formula & space group & case & method & result & lab value \\
\hline
D019 Ti3In & P63/mmc & - & HSE & electronic density of states near the Fermi level (within about 0.4 eV) 0.659 states/eV per atom & - \\
Ni7Al & Fm-3m & cadmium-for-aluminum substitution (CdAl), site fraction 1/4 & r²SCAN & electronic density of states near the Fermi level (within about 0.4 eV) 0.995 states/eV per atom; spin polarization ratio near the Fermi energy -62.77 %; total magnetic moment per cell 15.66 Bohr magnetons; max. atomic spin moment ms 0.805 Bohr magnetons & - \\
HfO2 & Pca21 & - & r²SCAN & mean atomic volume 11.1 Å3/atom & HfO2 (P21/c): volume = 11.53 Å³/atom (diffraction) \\
PtAu3 & I4/mmm & (100) surface, 6.2 Å film & GGA-PBEsol & surface energy 1.49 J m-2 & - \\